1. PrLuSe₃ (Cmcm), after r2SCAN+rVV10 structural relaxation: r²SCAN0 (remark: 4f levels left out) calculated least direct gap 2.48 eV
2. hcp terbium: revTPSS (remark: 4f moments left out) net moment 0.00 μB/atom; vs measured: saturation moment per atom 9.34 μB (low-temperature saturation magnetization)
3. mullite-type BiMn₂O₅: PBE0, Reuss's bound, as under hydrostatic pressure bulk modulus 132 GPa; vs measured: bulk modulus 138 GPa (synchrotron powder XRD in diamond anvil cell)
4. rock-salt TiN (Fm-3m): LAK (remark: the same as its TO mode, since it is a metal in this method) LO phonon at Γ 523 cm⁻¹
5. PbF2 (Fm-3m): BEEF-vdW bulk modulus 61 GPa; vs measured: bulk modulus 61.1 GPa (cubic, 300 K)
6. C15 HfV₂ (Fd3̄m): rev-vdW-DF2 bulk modulus 152 GPa; vs measured: bulk modulus 117 GPa (sound velocity)
7. rhombohedral bismuth triiodide: r²SCAN+D4 energy of formation -0.53 eV/atom; vs measured: formation enthalpy -150.6 kJ/mol (298 K)
8. olivine lithium nickel phosphate: AM05 lattice constant a 9.977 Å, lattice constant b 5.844 Å, lattice constant c 4.678 Å; vs measured: a = 10.02 Å (olivine, orthorhombic Pnma, Pnma setting, on the paper's own axes)